Within PET-OMAD-S+D3(BJ) (machine-learned potential), CrMoO6 (space group Pm, #6) is found to have a mean atomic volume of 14.2 Å^3/atom. 3R-MoSSe (space group R3m) was studied in PBE+D3(BJ), where its mean atomic volume equals 18.4 Å^3/atom. Within SevenNet-0 (machine-learned potential), α-quartz SiO2 (space group P3121) is found to have a mean atomic volume of 13.4 Å^3/atom. Experimentally, it has a volume of 12.57 Å³/atom (diffraction). Cs2BrCl (space group R-3m) was studied in MACE-MPA-0 (machine-learned potential), where its mean atomic volume equals 46.5 Å^3/atom. Within PBE, Al2BiLuO6 (space group R3, #146) is found to have a mean atomic volume of 10.9 Å^3/atom. PdAuSn8 (space group C222) was studied in PBE, where its mean atomic volume equals 25.7 Å^3/atom. Within MACE-MPA-0+D3(BJ) (machine-learned potential), AlIn5N6 (space group P31m, #157) is found to have a mean atomic volume of 14.7 Å^3/atom. perovskite MgGeO3 (space group Pnma) was studied in rigid-ion Morse (force field), where its mean atomic volume equals 9.4 Å^3/atom. As measured, MgGeO3 (C2/c) has a volume of 10.88 Å³/atom (293 K, diffraction). Within GFN1-xTB (tight binding), ordered CuBr0.5I0.5 (space group P3m1, #156) is found to have a mean atomic volume of 27.3 Å^3/atom. Within LDA, wolframite-type O4ScTa (space group P2/c, #13) is found to have a mean atomic volume of 11.3 Å^3/atom. Within GFN1-xTB (tight binding), MoS8Ti3 (space group Cmmm, #65) (remark: doubtful: it relaxed to a cell whose proportions differ from the given one's by over 8%) is found to have a mean atomic volume of 18.7 Å^3/atom. Within PBE, ordered Si0.5Sn0.375Ge0.125 (space group Fmm2, #42) is found to have a mean atomic volume of 26.2 Å^3/atom. Al10As2Sb3P5 (space group Pm) was studied in PBEsol, where its mean atomic volume equals 23.3 Å^3/atom. In2N5Sc2Y (space group Imm2, #44) was studied in LDA, where its mean atomic volume equals 12.1 Å^3/atom. Within PBE, NbO6Sr2Ti (space group P4/mmm, #123) is found to have a mean atomic volume of 12.9 Å^3/atom. Within rigid-ion Morse (force field), ordered LiAlSi0.5Ge1.5O6 (space group P1, #1) is found to have a mean atomic volume of 10.6 Å^3/atom. Within PBEsol, Ag is found to have a mean atomic volume of 16.6 Å^3/atom. In experiments on Ag (Fm-3m), the volume is 16.87 Å³/atom (diffraction). BaSSe (space group Cc, #9) was studied in PBEsol, where its mean atomic volume equals 30.4 Å^3/atom. Within r2SCAN, AlSb is found to have a mean atomic volume of 29.6 Å^3/atom. When it is measured, the volume is 28.86 Å³/atom (diffraction). Ru2GeSi (space group P21) was studied in PBEsol, where its mean atomic volume equals 13.5 Å^3/atom. ZnSiO3 (space group C2/m) was studied in MACE-MPA-0+D3(BJ) (machine-learned potential), where its mean atomic volume equals 10.3 Å^3/atom. When ZnSiO3 (C2/c) is measured, the volume is 11.05 Å³/atom (diffraction). Within MACE-MPA-0+D3(BJ) (machine-learned potential), ClCsITl (space group P4mm, #99) is found to have a mean atomic volume of 45.3 Å^3/atom. Within PBEsol, ordered AlAs0.25P0.25Sb0.5 (space group P-42m, #111) is found to have a mean atomic volume of 25.3 Å^3/atom. Bi3SbSe3Te3 (space group Cm, #8) was studied in PBE+D3(BJ), where its mean atomic volume equals 30.4 Å^3/atom. Fe2InSb (space group P21, #4) was studied in PBEsol, where its mean atomic volume equals 15.7 Å^3/atom. N2ScY (space group P4/nmm, #129) was studied in PET-MAD-S 1.6+D3(BJ) (machine-learned potential), where its mean atomic volume equals 13.0 Å^3/atom. ordered Sn0.5Ge0.5O2 (space group Cmmm, #65) was studied in PBE, where its mean atomic volume equals 11.1 Å^3/atom. Within PET-OMat-S+D3(BJ) (machine-learned potential), HgPbTe2 (space group R3m, #160) is found to have a mean atomic volume of 37.2 Å^3/atom. AlGa2P3 (space group Cmc21, #36) was studied in MACE-MPA-0 (machine-learned potential), where its mean atomic volume equals 21.0 Å^3/atom. Within MACE-MPA-0+D3(BJ) (machine-learned potential), WMoSe2S2 (space group P3m1) is found to have a mean atomic volume of 19.1 Å^3/atom. C3Nb2Ta2 (space group Cm, #8) was studied in r2SCAN, where its mean atomic volume equals 12.4 Å^3/atom. rosiaite (O6PbSb2) was studied in MACE-MPA-0 (machine-learned potential), where its mean atomic volume equals 15.3 Å^3/atom. As measured, it has a volume of 14.54 Å³/atom (diffraction).